Computed values

## hexagonal Ga2Sb in P63/mmc, No. 194
DFT-PBEsol results
E_f: 0.05 eV per atom

## MgZnSn2As4 in I-4
DFT (r2SCAN) results
E_f: -0.33 eV per atom

## cubic MgLuCu2 in Fm-3m, No. 225
DFT-PBEsol results
E_f: -0.17 eV per atom

## Cu2Hg2Sc2TeS5 in P1
WC results
remark: doubtful: it includes the strain energy of another functional's geometry
E_f: -0.74 eV per atom

## tetragonal tungsten(IV) selenide in P42/mnm, No. 136
PET-OMat-S (machine-learned potential) results
E_f: -0.07 eV per atom
experiment: WSe2 (P63/mmc): formation enthalpy = -190 kJ/mol, or -0.64 eV per atom (at 298 K)

## trigonal BeCd2Se3 in P3m1, No. 156
DFT (r2SCAN) results
E_f: -0.71 eV per atom

## hexagonal Ta2RhAl3 in P63/mmc, No. 194
DFT (r2SCAN) results
E_f: -0.63 eV per atom

## cubic Ba2SrSeO6 in Fm-3m, No. 225
DFT (LDA) results
E_f: -2.49 eV per atom

## Cd5OTe4 in I-4m2
hybrid DFT (HSE06) results
E_f: -0.59 eV per atom

## tetragonal Zr5TaIr2 in P-4m2, No. 115
hybrid DFT (HSE06) results
remark: doubtful: it includes the strain energy of another functional's geometry
E_f: -0.46 eV per atom

## Nb3Ir5 in Amm2
MS2 results
remark: doubtful: it includes the strain energy of another functional's geometry
E_f: -0.50 eV per atom

## orthorhombic YGa in Cmcm, No. 63
PET-MAD-S 1.6 (machine-learned potential) results
E_f: -0.78 eV per atom
experiment: formation enthalpy = -0.74 eV/atom (powder, high-temperature direct synthesis calorimetry)